Simulation summary

formula  symmetry  system  method  remark  result  experiment
cementite (Fe3C)  Pnma  -  r2SCAN+D3  -  net magnetization 1.7 μB per atom  saturation moment per atom 1.2 μB (cementite, 291 K, average per Fe atom at 18 C)
Eu2W3O12  C2/c  -  B3LYP  -  volume per atom 15 Å³ per atom  volume 13.89 Å³/atom (diffraction)
Pb₄Ga₄GeS₁₂  P4̄2₁c, tetragonal  geometry optimized with r2SCAN  r2SCAN0  -  theoretical electronic band gap 4.0 eV  band gap 2.35 eV (optical spectrum)
wurtz-stannite Cu₂CdSiS₄  -  -  DFT-LDA  -  E_f -0.6 eV atom⁻¹  -
dysprosium ferrite  Pnma, orthorhombic  geometry optimized with r2SCAN  hybrid DFT (HSE06)  on the structure from r²SCAN  electronic dielectric constant 4.99  -
tetragonal Na3SbS4  P-421c  -  BEEF-vdW  -  volume per atom 24 Å³ per atom  volume 23.39 Å³/atom (diffraction)
high-temperature germanium disulphide  -  after r2SCAN+rVV10 structural relaxation  G0W0 from HSE06  -  theoretical electronic band gap 4.3 eV  GeS2 (amorphous, glass): optical gap 3.2 eV (approximate)
LaPO4  P21/c  -  DFT (PBEsol)  -  second-order elastic constant C33 179 GPa; second-order elastic constant C44 45.8 GPa; second-order elastic constant C66 45.9 GPa  -